First-principles data

According to PBE, monoclinic TiVO₄ [P2₁/c] has a volume of 10.3 Å³/atom. According to PBE, rhombohedral MgCdSTe [R3m] (+1% biaxial strain in the (11-20) plane) has a volume of 29.8 Å³/atom. At the PET-OMat-S (machine-learned potential) level, hexagonal MgTe [P6₃mc] (at 4.5 GPa) shows a volume of 31.1 Å³/atom. At the MACE-MPA-0 (machine-learned potential) level, zinc-blende GaAs [F-43m] shows a volume of 23.6 Å³/atom. In experiments on it, the volume is 22.59 Å³/atom (diffraction). According to rev-vdW-DF2, SnSi4C3Ge2 [R3m] has a volume of 14.9 Å³/atom. According to MACE-MPA-0 (machine-learned potential), tetragonal BaSrRu₂O₆ [P4/mmm] (-1% biaxial strain in the (100) plane) has a volume of 12.9 Å³/atom. According to PET-MAD-S 1.6 (machine-learned potential), orthorhombic Ge₃HfO₈ [Immm] has a volume of 10.2 Å³/atom. At the PET-MAD-S 1.6 (machine-learned potential) level, hexagonal InTe [P6₃/mmc] shows a volume of 36.4 Å³/atom. Experimentally, InTe (Fm-3m) has a volume of 29.22 Å³/atom (diffraction). At the rigid-ion Morse (force field) level, BaSrTiSnO6 [Pmmm] shows a volume of 13.1 Å³/atom. According to MACE-MPA-0 (machine-learned potential), tetragonal Ta₃W₂Pt₅ [P4/mmm] has a volume of 16.0 Å³/atom. At the PET-OMat-S (machine-learned potential) level, GeSiC2 [R3m] shows a volume of 11.3 Å³/atom. At the PET-OMAD-S (machine-learned potential) level, antifluorite Mg2Ge [Fm-3m] shows a volume of 21.4 Å³/atom. According to PET-MAD-S 1.6 (machine-learned potential), SiGe [P3m1] (at 1 GPa) has a volume of 21.2 Å³/atom. According to PBE, monoclinic ZrHf₂N₄ [Pm] has a volume of 16.2 Å³/atom. According to PBE+D3(BJ), ZnPbF6 [P4/mmm] has a volume of 18.4 Å³/atom. In the lab, ZnPbF6 (R-3) shows a volume of 13.86 Å³/atom (diffraction). At the MACE-MPA-0+D3(BJ) (machine-learned potential) level, AgNbO3 [Pm-3m] shows a volume of 12.9 Å³/atom. Experimentally, AgNbO3 (Pbcm) has a volume of 12.15 Å³/atom (292 K, diffraction). At the PBEsol level, rhombohedral BiAlO₃ [R3̄c] (at 2.5 GPa) shows a volume of 10.6 Å³/atom. According to PBEsol, cubic Co₂AlO₄ [Fd3̄m] has a volume of 9.7 Å³/atom. According to vdW-DF, cubic SrZrO3 [Pm-3m] has a volume of 15.0 Å³/atom. Measurements on SrZrO3 (Pnma) find a volume of 13.79 Å³/atom (diffraction). At the MACE-MPA-0+D3(BJ) (machine-learned potential) level, ZrSi2O6 [C222] shows a volume of 17.3 Å³/atom. According to rev-vdW-DF2, tetragonal AuGaO₂ [P4mm] has a volume of 14.5 Å³/atom. According to optB88-vdW, trigonal W₂Se₃Te [P3m1] has a volume of 22.8 Å³/atom. At the PBEsol level, rock-salt ZrN shows a volume of 11.7 Å³/atom. In the lab, it shows a volume of 11.99 Å³/atom (diffraction). According to PET-OMAD-S (machine-learned potential), orthorhombic Hf₂ZrNbO₈ [Pmm2] (-1% uniaxial strain along [100]) has a volume of 10.7 Å³/atom.